DFT results

Compound & Space group & System & Theory & Volume [Å³/atom] & lab value \\
\hline
LaRe2SiC & Cmcm & - & GGA-PBE & 17 & - \\
ZrTi$_{4}$N$_{5}$ & No. 71 & - & PET-OMAD-S (machine-learned potential) & 10 & - \\
CrO$_{3}$ & No. 40 & - & PET-MAD-S 1.6+D3(BJ) (machine-learned potential) & 14 & volume 14.71 Å³/atom (diffraction) \\
Cd$_{2}$SeTe & No. 123 & - & GGA-PBEsol & 25 & - \\
AlGaO$_{3}$ & No. 161 & biaxially strained by +2.4% in the (0001) plane & r²SCAN & 9 & - \\
KAs2 & Fd-3m & - & LAK & 25 & - \\
NaLiTaNbO6 & R3 & - & PW91 & 12 & - \\
SrRu$_{2}$NbO$_{6}$ & No. 225 & - & SevenNet-0 (machine-learned potential) & 12 & - \\
Co$_{4}$GeSi$_{3}$ & No. 146 & biaxially strained by +1% in the (10$\bar{1}$0) plane & PET-OMat-S+D3(BJ) (machine-learned potential) & 11 & - \\
NiCuZn$_{2}$ & No. 47 & biaxially strained by -1.2% in the (010) plane & PET-OMat-S (machine-learned potential) & 12 & - \\
W2SeTe3 & P3m1 & - & optB88-vdW & 26 & - \\
R-Nb$_{2}$O$_{5}$ & No. 12 & - & PET-MAD-S 1.6 (machine-learned potential) & 14 & volume 14.64 Å³/atom (diffraction) \\
TiTaNbC$_{3}$ & No. 156 & biaxially strained by +2.25% in the (10$\bar{1}$0) plane & MACE-MPA-0 (machine-learned potential) & 11 & - \\
PbSiS3 & R3c & uniaxial strain ∥ [0001]: +2% & WC & 27 & - \\
Al$_{2}$PAs & No. 160 & biaxially strained by +1.2% in the (0001) plane & GFN1-xTB (tight binding) & 22 & - \\
Si3Ge2Sn & P3m1 & - & GFN1-xTB (tight binding) & 24 & - \\
TeSe$_{5}$ & No. 1 & - & PET-OMAD-S+D3(BJ) (machine-learned potential) & 24 & - \\
HfTiS$_{4}$ & No. 119 & - & MACE-MPA-0 (machine-learned potential) & 22 & - \\
Li$_{2}$MnF$_{6}$ & No. 164 & - & MACE-MPA-0 (machine-learned potential) & 11 & volume 10.44 Å³/atom (diffraction) \\
rock-salt ZrN & Fm-3m & +3% biaxial strain in the (001) plane & r²SCAN & 13 & unstrained ZrN (Fm-3m): volume 11.99 Å³/atom (diffraction) \\
NaLiTa2O6 & Pmm2 & - & SevenNet-0+D3(BJ) (machine-learned potential) & 12 & - \\
MnAu$_{2}$ & No. 139 & - & GGA-PBE & 17 & - \\
B2 RuHf & - & - & PET-MAD-S 1.6 (machine-learned potential) & 17 & volume 16.90 Å³/atom (diffraction) \\
Ag$_{2}$CdTl & No. 25 & under uniaxial strain of -3% in the [100] direction & GGA-PBE & 21 & - \\
NaCl-type YTe & - & - & PET-OMat-S (machine-learned potential) & 29 & volume 28.57 Å³/atom (diffraction) \\
HfZrGeO$_{6}$ & No. 156 & - & GGA-PBEsol & 10 & - \\
δ′-Ti$_{2}$N & - & biaxially strained by +1.5% in the (001) plane & LDA & 12 & unstrained Ti2N (I41/amd): volume 12.58 Å³/atom (diffraction) \\
L11 PtAg & R-3m & - & GGA-PBE & 16 & - \\
rutile GeO$_{2}$ & - & relaxed from the Pnnm structure & MACE-MPA-0 (machine-learned potential) & 10 & volume 9.26 Å³/atom (diffraction) \\
Ni$_{2}$PbSn$_{2}$O$_{8}$ & No. 166 & - & PBE+U & 14 & - \\
PbGe$_{2}$C & No. 156 & at 2 GPa & rev-vdW-DF2 & 19 & - \\
Cu$_{2}$Co$_{2}$PAs & No. 99 & - & PET-OMat-S (machine-learned potential) & 12 & - \\